Within DFT-LDA, Al₃BiGaN₃ [P3m1] is found to have a density of electronic states g(E) within roughly 0.2 eV on either side of the Fermi level of 0.172 states/eV per atom.

Within SevenNet-0 (machine-learned potential), AgB₂Ti₂ [Cmmm] is found to have a lowest zone-center optical phonon frequency (negative if imaginary) of 115.3 cm⁻¹.

AgGa₅S₄Se₄ [P4̄2m] was studied in HSE06 hybrid DFT, where its highest zone-center phonon frequency of the computed cell equals 366.2 cm⁻¹.

Within LDA (VWN), N₂SiZn [R3m] (+6.75% [11̄00]/[0001] shear strain) is found to have a computed band gap of 0.8 eV.

ordered Ga₀.₅Al₀.₅As₀.₅Sb₀.₅ [Pmc2₁] was studied in PET-MAD-S 1.6+D3(BJ) (machine-learned potential), where its shear modulus (VRH average) equals 34.91 GPa, its E_Hill equals 87.78 GPa, its νH equals 0.257, its empirical Vickers hardness estimate equals 5.271 GPa, its longitudinal acoustic velocity (polycrystalline average) equals 4.731 km s⁻¹ and its transverse sound velocity vt of the polycrystalline aggregate equals 2.705 km s⁻¹.

Within AM05, C38-type AlGeMn is found to have a density of electronic states g(E) within roughly 0.2 eV on either side of the Fermi level of 0.466 states/eV per atom, a spin polarization ratio near the Fermi energy of 0.63 % and a largest on-site spin moment of 2.149 Bohr magnetons. Measurements on it find an ordered moment of 1.4 μB (powder, for Mn, neutron diffraction).

Within DFT (PBEsol), PdPtRhZr [Pmmm] is found to have an E_f of -0.9 eV atom⁻¹.

rock-salt GaN ((111) biaxial strain, ε = -2%) was studied in PET-OMat-S+D3(BJ) (machine-learned potential) (remark: without LO-TO splitting), where its highest phonon wavenumber at q = 0 (without LO–TO splitting) equals 273 cm⁻¹. When unstrained GaN (F-43m) is measured, the highest zone-centre phonon is 552 cm⁻¹.